Computed values

Compound	Space group	Case	Method	Remark	Result	lab value
ilmenite-type SnZnO3	R-3	-	rigid-ion Morse (force field)	-	mean atomic volume 11.2 Å³ per atom	-
Ga2In3P2As3	R3m	+0.5% (0001) biaxial strain	r2SCAN meta-GGA	-	(0001) out-of-plane strain -0.256 %	-
AlBAs2	R3m	-	PET-OMAD-S (machine-learned potential)	-	mean atomic volume 18.2 Å³ per atom	-
Al4TeSe2S	R3m	-	PBE+D3(BJ)	without LO-TO splitting	highest optical phonon frequency at Γ 460 cm-1	-
ZrHfO3Te	-	ultrathin sheet, ε = +2% along the shortest lattice translation, zero transverse strain	HSE06@PBE	-	computed Eg 1.15 eV	-
ZnNa2SiSe4	P-3m1	-	PBEsol+D3(BJ)	doubtful: it includes the strain energy of another functional's geometry	ΔEf -0.34 eV atom⁻¹	-
cubic double perovskite MoFeBa2O6	-	P = 4.5 GPa	DFT (PBE)	-	magnetic moment 0.40 μ_B/atom	MoFeBa2O6 (Fm-3m) at ambient pressure: saturation moment per atom 0.36 μB (powder, SQUID magnetometry)
BaSrHf2O6 (barium strontium hafnium oxide)	P4/mmm	P = 9 GPa	SevenNet-0 (machine-learned potential)	-	mean atomic volume 13.8 Å³ per atom	-
GaIn3Se3S	-	ultrathin sheet, under an in-plane biaxial strain of -1.2%	DFT (PBE)	doubtful	ionisation energy 5.89 eV	-
GeSi3	P3m1	-	GFN1-xTB (tight binding)	-	stiffness matrix element C44 32.01 GPa	-
MgCd2Zn2S5	C2/m	-	MACE-MPA-0 (machine-learned potential)	-	mean atomic volume 18.6 Å³ per atom	-
Zn2AsBr	P3m1	-1.5% (11-20) biaxial strain	DFT-LDA	-	lattice parameter along the a axis 4.023 Å; c-axis length 6.564 Å; density 5.083 g/cm3; average distance from each atom to its closest neighbor 2.392 Å; smallest first-neighbour distance of bromine 2.589 Å; largest Br–ligand distance in the first coordination shell 2.876 Å	-